ordered Ga$_{0.75}$Al$_{0.25}$N (010) (Cm, monoclinic), 6.3 Å slab by PBEsol => calculated smallest direct gap 2.071 eV [experimental value: Ga0.75Al0.25N (alloy, P63mc): band gap 3.95 eV (film, 106 nm, 300 K, spectroscopic ellipsometry)]
Ca2LaInSe4 (P2/m) by r2SCAN => mean distance from Se to its 6 nearest neighbours 3.062 Å
La$_4$Pd$_4$ZnSn$_3$ (Pm, monoclinic) by r2SCAN => mean distance from Zn to its 4 nearest neighbours 2.767 Å, mean distance from Sn to its 4 nearest neighbours 2.800 Å
AgGa6 (P4/mmm), Sn substituting for Ga (12-fold site), 1 in 24 by PET-OMAD-S (machine-learned potential) => substitution energy 0.23 eV
TiNi$_4$ (110) (I4/m, tetragonal), 11.9 Å slab by r2SCAN => work function 4.42 eV
FePtPdNi (100) (I$\bar{4}$m2, tetragonal), 5.7 Å slab by PBEsol => work function 4.98 eV
211 MAX phase V$_2$AlC, hafnium at the vanadium position (Hf$_{V}$), substitution level 1/16 by r2SCAN => lattice constant a 2.906 Å, lattice constant c 13.23 Å, mean distance from the doped site to its 3 nearest neighbours 2.170 Å, change in volume per atom 2.460 %
NbIr (P4/mmm), Na substituting for Nb, 1 in 16 by r2SCAN => density of states within about 0.4 eV of the Fermi level 0.815 states/eV per atom